Calculated properties

compound	space group	system	method	remark	result	expt.
3R-tungsten(IV) sulfide	-	-1.5% biaxial strain parallel to (0001)	r2SCAN+D3(BJ)	-	hole eff. mass (directional harmonic avg.) 0.706 m0; strain-induced change in total energy 8.110 meV/atom; average in-plane stress (tensile positive) -4.930 GPa	WS2 (single layer, P63/mmc): hole mass 0.4 m_e (monolayer, film, 110 K, ARPES)
Zn4S3Se	P3m1	-	SevenNet-l3i5 (machine-learned potential)	-	bulk elastic modulus 65 GPa	-
gallium monotelluride	-	sheet, under an in-plane biaxial strain of +6%	PBE+D4	-	strain-induced change in total energy 52.54 meV/atom; mean in-plane 2D stress (positive = tensile) 3.461 N/m	-
ZrSiC2	P63mc	-	PW91	-	hole eff. mass (directional harmonic avg.) 0.221 m0	-
rhombohedral AgBiSe2	R-3m	-1.5% uniaxial strain along [0001]	GGA-PBE	-	strain-induced change in total energy 0.721 meV/atom; σ (uniaxial, tension positive) -0.597 GPa	-
InGa5As6	Cm	-	GGA-PBE	-	heat of formation -0.33 eV atom⁻¹	-
PbSbAsO6	P312	-	WC	-	calculated smallest valence-to-conduction band gap at the same k-point 2.245 eV	-
Ge2NBr	-	sheet	GGA-PBE	-	softest optical mode frequency at q = 0 (negative if unstable) 44.71 cm^-1	-
WSSe	-	sheet	HSE06@PBE	-	calculated smallest valence-to-conduction band gap at the same k-point 2.422 eV	-
Ta2GeSi3	C2	-	r²SCAN	doubtful: it includes the strain energy of another functional's geometry	heat of formation -0.32 eV atom⁻¹	-
KCrAs2S7	C2	+0.8% biaxial strain parallel to (001)	GGA-PBEsol	-	largest atomic spin magnetic moment 2.682 Bohr magnetons; strain-induced change in total energy 0.509 meV/atom; average in-plane stress (tensile positive) 0.476 GPa	-
GeSb2S4	R3m	at a pressure of 1.5 GPa	rVV10	-	softest optical mode frequency at q = 0 (negative if unstable) 46.78 cm^-1	-
Pt2Sn3	P63/mmc	-	GGA-PBE	-	DOS near EF (about ±0.2 eV) 0.324 states/eV per atom	-
AlBNAs	P3m1	-	LDA	-	V/N 13.5 Å³ per atom	-
ordered W0.5Mo0.5N	Pmm2	shear strain of +2.25% between the [010] and [100] directions	PET-MAD-S 1.6 (machine-learned potential)	-	strain-induced change in total energy 1.318 meV/atom; stress in shear 1.997 GPa	-
Sr2TiSnO6	P4/mmm	-	GGA-PBEsol	-	V/N 12.6 Å³ per atom	-
HfF2Br2	Cmmm	-	GLLB-SC	doubtful	conduction-band effective mass 1.46 m0	-
TiSiC2	P3m1	-2% biaxial strain parallel to (0001)	GGA-PBE	-	softest optical mode frequency at q = 0 (negative if unstable) 183.7 cm^-1	-
Ge2BiSbTe5	P1	ordered P1 structure with 67% unlike-atom pairs	PBEsol+SOC	doubtful: it includes the strain energy of another functional's geometry	relative energy E_rel (reference: Cm ordering) -3.117 meV/atom	-
PtNiSi2	Pmn21	uniaxial strain ∥ [100]: +2.4%	r²SCAN	-	DOS near EF (about ±0.2 eV) 0.239 states/eV per atom	-
wurtzite boron nitride	-	uniaxial strain ∥ [0001]: -1.5%	PBEsol+D3(BJ)	-	hole eff. mass (directional harmonic avg.) 0.705 m0; strain-induced change in total energy 4.730 meV/atom; σ (uniaxial, tension positive) -16.82 GPa	-
cubic perovskite strontium zirconium trioxide	-	+3% (111) biaxial strain, out-of-plane dimension fixed	TPSS	-	calculated smallest valence-to-conduction band gap at the same k-point 3.502 eV	-
ordered Hg0.5Mg0.5Te	P63mc	-	GGA-PBE	without LO-TO splitting	highest phonon wavenumber at q = 0 (without LO–TO splitting) 253 cm^-1	-
TiGeSiO6	P2	-2% biaxial strain parallel to (001)	r²SCAN	-	V/N 16.3 Å³ per atom	-